Sc2O2S [P63/mmc], titanium-on-scandium substitution, site fraction 1/12 by PBE => largest on-site spin moment 0.932 μ_B
Cu2FeSnS4 [Fmm2] by PBE => largest on-site spin moment 3.191 μ_B
FeSiO3 [C2/c] by PBE => largest on-site spin moment 3.370 μ_B
MnP2O6 [P-31m] by PBEsol => largest on-site spin moment 4.214 μ_B
LiCrSSe [R3m] by PBE => largest on-site spin moment 2.778 μ_B
VFeSb [F-43m], (110) surface, 8.2 Å film by PBE (remark: doubtful) => largest on-site spin moment 1.427 μ_B
CrNbO4 [I41md] by HSE03 => largest on-site spin moment 2.868 μ_B
(110) elpasolite Rb2NaCoF6 surface, 6.1 Å thick by HSE06 => largest on-site spin moment 3.291 μ_B
CuCrS2 [R3m], (11-20) surface, 3.5 Å film by SCAN => largest on-site spin moment 3.096 μ_B
ilmenite NiTiO3, indium-on-titanium substitution, site fraction 1/8 by PBEsol => largest on-site spin moment 1.467 μ_B
PNbS4 [I-4], Mo substituting for Nb, 1 in 8 by r2SCAN+D3(BJ)-ATM => largest on-site spin moment 0.553 μ_B
VSe2, two-dimensional (2D) nanosheet by WC (remark: doubtful) => largest on-site spin moment 0.533 μ_B
EuCo9Si2 [I41/amd] by PBEsol => largest on-site spin moment 6.366 μ_B
VCo3N [P4/mmm] by HSE06 => largest on-site spin moment 2.160 μ_B
CeRu2Si2 [I4/mmm] by PBEsol => largest on-site spin moment 0.000 μ_B
In16O23N [P1] by r2SCAN => largest on-site spin moment 0.672 μ_B
alpha-quartz GeO2 [P3221], neutral vacancy on the germanium sublattice, 27-atom supercell by LDA => largest on-site spin moment 0.841 μ_B
Ti2HfVO8 [Pm] by PBE+U => largest on-site spin moment 1.002 μ_B
Rb2MnF4 [Fmmm] by WC => largest on-site spin moment 4.383 μ_B
TiVO4 [Pc] by HSEsol => largest on-site spin moment 0.784 μ_B
MnCrAl2O4Cl4 [Fmm2] by rVV10 => largest on-site spin moment 3.234 μ_B
GaAlN2 [P3m1], neutral vacancy on the gallium sublattice, 36-atom supercell by revPBE+D3 => largest on-site spin moment 0.220 μ_B
MnCdV2O7 [C2] by PBEsol+U (remark: not the ground state) => largest on-site spin moment 4.262 μ_B
MnPS3 [C2/m], two-dimensional (2D) nanosheet, 2 monolayers by r2SCAN+rVV10 (remark: not the ground state) => largest on-site spin moment 4.385 μ_B
YNbO4 [P2/c], zirconium-on-yttrium substitution, site fraction 1/4 by r2SCAN (remark: doubtful: differences from other cells or methods may come from unequal k-meshes, smearings or other settings) => largest on-site spin moment 0.397 μ_B
α-Na2IrO3 by HSE06 => largest on-site spin moment 0.463 μ_B [experiment: ordered moment = 0.22 μB (for Ir, at a low temperature, by neutron diffraction, on a single crystal)]
EuAlGa3 [I4mm] by PBE => largest on-site spin moment 6.555 μ_B, alloy formation enthalpy from the I4/mmm parent compounds EuGa4 and EuAl4 -3.400 meV atom⁻¹
Cu2MnGeS4 [Pmn21] by PBE => largest on-site spin moment 4.151 μ_B [experiment: ordered moment = 4.3 μB (for Mn, neutron diffraction)]
spinel ZnCr2S4 [Fd-3m] by PBE => largest on-site spin moment 2.687 μ_B
(001) MnTe2 surface [Pa-3], 6.3 Å thick by PBE => largest on-site spin moment 3.210 μ_B
VMn [Pm-3m], molybdenum-on-manganese substitution, x_Mo = 25% by PBE (remark: doubtful) => largest on-site spin moment 0.718 μ_B
(0001) Ni2O3 surface [R-3c], 8.8 Å thick by r2SCAN => largest on-site spin moment 1.459 μ_B